Lattice constant a: calculated and measured

Ca5Ir3O12 (P-62m): calculated: r2SCAN meta-GGA 9.368 Å; DFT (PBEsol) 9.312 Å | measured: 9.427 Å (powder XRD); 9.421 Å (hexagonal spin-chain, single crystal, single-crystal X-ray diffraction)
ZnSnF6 (R-3): calculated: HSE06 hybrid DFT 5.395 Å; r2SCAN meta-GGA 5.138 Å; DFT (PBEsol) 5.188 Å | measured: 5.216 Å (diffraction)
KCu4As2 (R-3m): calculated: DFT (PBE) 4.14 Å | measured: 4.12 Å (CaCu4P2 type)
B1 MgS: calculated: r²SCAN+rVV10 5.19 Å; PBE0 5.197 Å; HSE06 hybrid DFT 5.197 Å; DFT-LDA 5.129 Å; DFT (PBEsol) 5.179 Å; DFT (PBE) 5.225 Å; rev-vdW-DF2 5.197 Å; r²SCAN+D4 5.184 Å | measured: 5.19 Å (cF8)
InCuFe2Se4 (I-42m): calculated: r2SCAN meta-GGA 5.681 Å; DFT (PBEsol) 5.629 Å | measured: 5.769 Å (powder X-ray diffraction)
4H-BaRuO3 (P63/mmc): calculated: r2SCAN meta-GGA 5.736 Å; DFT (PBEsol) 5.703 Å | measured: 5.729 Å (4H); 5.729 Å (4-layer polytype, single crystal, single-crystal X-ray diffraction); 5.732 Å (4-layer polytype, synchrotron X-ray powder diffraction)
chalcopyrite CdSiAs2 (I-42d): calculated: r2SCAN meta-GGA 5.92 Å; SCAN 5.891 Å; vdW-DF3-opt2 5.924 Å; DFT (PBEsol) 5.876 Å; revPBE 6.021 Å; HSE06 hybrid DFT 5.914 Å; DFT (PBE) 5.978 Å; vdW-DF2 6.152 Å | measured: 5.884 Å (chalcopyrite, 298 K); 5.88 Å; 5.885 Å (experimental value quoted from earlier work); 5.883 Å (chalcopyrite, 298 K)
RbGdO2 (R-3m): calculated: DFT (PBEsol) 3.518 Å | measured: 3.548 Å (diffraction)
sulvanite-type Cu3TaTe4: calculated: DFT (PBE) 6.012 Å; DFT (PBEsol) 5.863 Å; r2SCAN meta-GGA 5.961 Å | measured: 5.93 Å (X-ray diffraction); 5.928 Å (powder, X-ray diffraction)
ZrIr2 (Fd-3m): calculated: DFT (PBE) 7.424 Å; r2SCAN meta-GGA 7.394 Å; DFT (PBEsol) 7.35 Å | measured: 7.359 Å (diffraction)
AgTlO2 (R-3m): calculated: r2SCAN meta-GGA 3.427 Å | measured: 3.568 Å (3-layer polytype, powder)
ErHCl (R-3m): calculated: rVV10 3.806 Å | measured: 3.705 Å (diffraction)